Simulation summary

MoTe2, sheet, two layers, parallel, Te over Te by optB86b-vdW → theoretical bandgap energy 1.09 eV
SnGeSe₂ (space group Cmc2₁, no. 36) by PBE0@PBE → theoretical bandgap energy 0.58 eV
gallium aluminum antimonide GaAlSb₂ (space group P-4m2, no. 115) by PBE → theoretical bandgap energy 0.35 eV
chalcopyrite copper thiogallate (space group I-42d, no. 122) by B3LYP → theoretical bandgap energy 2.25 eV [measured: band gap 2.4 eV (chalcopyrite, 300 K)]
SnBiSbTe₄, 2D sheet by HSEsol → theoretical bandgap energy 0.88 eV
TaVCN (space group Pmn21), 1 + 1 superlattice by PBE → theoretical bandgap energy 0.00 eV
ThPSe (space group P4/nmm, no. 129) by revTPSS → theoretical bandgap energy 0.00 eV
PdFeCoNi (space group Pmmm) by PBE → theoretical bandgap energy 0.00 eV
intermetallic Nb₂Mo₃W₃ (space group R-3m, no. 166), 2:2 superlattice by LDA → theoretical bandgap energy 0.00 eV
intermetallic CrFe (space group P4/nmm, no. 129), 2:2 superlattice by PBEsol (remark: not the ground state) → theoretical bandgap energy 0.00 eV
WSiC2 (space group I-42d) by PBEsol → theoretical bandgap energy 0.00 eV
hafnium zirconium tin oxide HfZrSn₂O₈ (space group P-1, no. 2), 1:1 superlattice by HSE06@PBE → theoretical bandgap energy 4.41 eV
Ga₄P₃As (space group Amm2, no. 38) by HSE06@PBE → theoretical bandgap energy 1.91 eV [measured: GaP0.75As0.25 (alloy, F-43m): band gap 2.12 eV (300 K, indirect, single-crystal epitaxial film, optical measurement)]
GaS (gallium monosulfide), 2D sheet, bilayer, parallel stacking, S over S by HSE06@PBE → theoretical bandgap energy 3.00 eV
GeSb₂Te₄ (GST-124), 2D sheet, bilayer, parallel stacking, Te over Te by PBE → theoretical bandgap energy 0.00 eV
TiTaWVC₂ (space group Pm, no. 6), 2:2 superlattice by r2SCAN → theoretical bandgap energy 0.00 eV
tin silicide SnSi₂ (space group Imma, no. 74) by r2SCAN → theoretical bandgap energy 0.00 eV
HfTiV₂C₂N₂ (space group P4/mmm, no. 123), 1:1 superlattice by SCAN → theoretical bandgap energy 0.00 eV
cesium silver gold oxide Cs₂AgAuO₂ (space group Amm2, no. 38), 2:2 superlattice by PBEsol → theoretical bandgap energy 1.42 eV
NaLiMgGeO₄ (space group Cm, no. 8), 1:1 superlattice by HSE06@PBE → theoretical bandgap energy 4.81 eV
intermetallic Co₂Ir₂NiCu₃ (space group P2, no. 3), 1:1 superlattice by r2SCAN → theoretical bandgap energy 0.00 eV
tin platinum sulfide SnPtS₄ (space group C2/m, no. 12) by LDA → theoretical bandgap energy 0.61 eV
Cd₂AsH (space group P4/mmm, no. 123) by HSE06 → theoretical bandgap energy 0.00 eV
WO2, sheet, two layers, turned 180°, O over a hollow by rev-vdW-DF2 → theoretical bandgap energy 1.18 eV
HgZnSeTe (space group R3m, no. 160) by r2SCAN → theoretical bandgap energy 0.16 eV
ZrSnSSe₃ (space group P3m1, no. 156), 1:1 superlattice by PBE+D3(BJ) → theoretical bandgap energy 0.37 eV
SnGeSeS (space group Pm, no. 6), 2:2 superlattice by GLLB-SC → theoretical bandgap energy 0.46 eV
InGaN2 (space group I-42d) by GLLB-SC → theoretical bandgap energy 1.04 eV [measured: In0.5Ga0.5N (alloy, wurtzite, P63mc): band gap 1.75 eV (film, 295 K, optical absorption)]
MoWSSe₃ (space group P3m1, no. 156), 2:2 superlattice by HSE03 → theoretical bandgap energy 1.04 eV
tantalum niobium carbide TaNbC (space group P3m1, no. 156) by SCAN → theoretical bandgap energy 0.00 eV
AgInTe₂ (silver indium ditelluride) (space group I-42d, no. 122) by HSE06@PBE → theoretical bandgap energy 0.86 eV [measured: band gap 0.96 eV]
SnSSe, 2D sheet by LDA → theoretical bandgap energy 0.82 eV